First-principles data

FeB2 (Pnma), at 10 GPa | PET-OMAD-S (machine-learned potential) | mean lattice thermal conductivity at 300 K: 54.48 W/(m K) | mean lattice thermal conductivity at 300 K with a single isotope of each element: 56.53 W/(m K)
SrNbSbO₆ (P312) | PET-OMat-S+D3(BJ) (machine-learned potential) | mean lattice thermal conductivity at 300 K: 4.520 W/(m K) | lattice thermal conductivity across the c axis at 300 K: 5.049 W/(m K) | lattice thermal conductivity along the c axis at 300 K: 3.462 W/(m K) | mean lattice thermal conductivity at 300 K with a single isotope of each element: 4.528 W/(m K)
ZnSiN₂ (R3̄m), ε_[0001] = +1.6%, uniaxial | PET-MAD-S 1.6 (machine-learned potential) | mean lattice thermal conductivity at 300 K: 9.481 W/(m K) | lattice thermal conductivity across the c axis at 300 K: 11.89 W/(m K) | lattice thermal conductivity along the c axis at 300 K: 4.666 W/(m K) | mean lattice thermal conductivity at 300 K with a single isotope of each element: 9.624 W/(m K)
Cs2Na2SeTe (P4mm) | PET-OMAD-S (machine-learned potential) | mean lattice thermal conductivity at 300 K: 0.687 W/(m K) | lattice thermal conductivity across the c axis at 300 K: 0.797 W/(m K) | lattice thermal conductivity along the c axis at 300 K: 0.466 W/(m K) | mean lattice thermal conductivity at 300 K with a single isotope of each element: 0.688 W/(m K)
potassium copper telluride KCuTe (P6₃/mmc) | PET-OMat-S+D3(BJ) (machine-learned potential) | mean lattice thermal conductivity at 300 K: 2.705 W/(m K) | lattice thermal conductivity across the c axis at 300 K: 3.449 W/(m K) | lattice thermal conductivity along the c axis at 300 K: 1.219 W/(m K) | mean lattice thermal conductivity at 300 K with a single isotope of each element: 2.737 W/(m K)
aluminum antimonide AlSb | PET-OMAD-S (machine-learned potential) | mean lattice thermal conductivity at 300 K: 42.66 W/(m K) | mean lattice thermal conductivity at 300 K with a single isotope of each element: 43.59 W/(m K) [measured: thermal conductivity = 0.56 W/(cm K) (zincblende, polycrystal, 300 K, large grain)]
strontium lead molybdenum oxide SrPbMo₂O₈ (I4̄) | PET-OMat-S (machine-learned potential) | mean lattice thermal conductivity at 300 K: 1.063 W/(m K) | lattice thermal conductivity across the c axis at 300 K: 1.106 W/(m K) | lattice thermal conductivity along the c axis at 300 K: 0.977 W/(m K) | mean lattice thermal conductivity at 300 K with a single isotope of each element: 1.067 W/(m K)
intermetallic LiScPtSn (F4̄3m) | r2SCAN | mean lattice thermal conductivity at 300 K: 6.299 W/(m K) | mean lattice thermal conductivity at 300 K with a single isotope of each element: 6.399 W/(m K)
Zn₂SiO₄ (I4̄2m), at a pressure of 3 GPa | r2SCAN | mean lattice thermal conductivity at 300 K: 16.83 W/(m K) | lattice thermal conductivity across the c axis at 300 K: 14.38 W/(m K) | lattice thermal conductivity along the c axis at 300 K: 21.73 W/(m K) | mean lattice thermal conductivity at 300 K with a single isotope of each element: 17.50 W/(m K)
SnSiS₄ (I4̄) | r2SCAN | mean lattice thermal conductivity at 300 K: 5.309 W/(m K) | lattice thermal conductivity across the c axis at 300 K: 4.611 W/(m K) | lattice thermal conductivity along the c axis at 300 K: 6.705 W/(m K) | mean lattice thermal conductivity at 300 K with a single isotope of each element: 5.414 W/(m K)
chalcostibite CuSbS₂, ε_[100] = +3%, uniaxial | PET-MAD-S 1.6 (machine-learned potential) | mean lattice thermal conductivity at 300 K: 2.595 W/(m K) | mean lattice thermal conductivity at 300 K with a single isotope of each element: 2.602 W/(m K) [measured: unstrained CuSbS2 (Pnma): thermal conductivity = 1.5 W/(m K) (300 K)]
tantalum oxide Ta₂O₅ (Pmmn), ε_[001] = +2%, uniaxial | PBEsol (remark: doubtful: two programs disagree under PBEsol) | mean lattice thermal conductivity at 300 K: 12.73 W/(m K) | mean lattice thermal conductivity at 300 K with a single isotope of each element: 12.73 W/(m K) [measured: Ta2O5 (phase not stated): thermal conductivity = 0.12 W/(m K) (cross-plane, 0.5-2.0 um sputtered film on silicon)]